Crystal	Symmetry	experiment	Method	Average volume per atom [Å³ per atom]
alpha-SnO	P4/nmm	volume = 17.46 Å³/atom (diffraction)	revPBE+D3	17.2
half-Heusler HoNiSb	-	volume = 20.46 Å³/atom (diffraction)	RPBE	21.8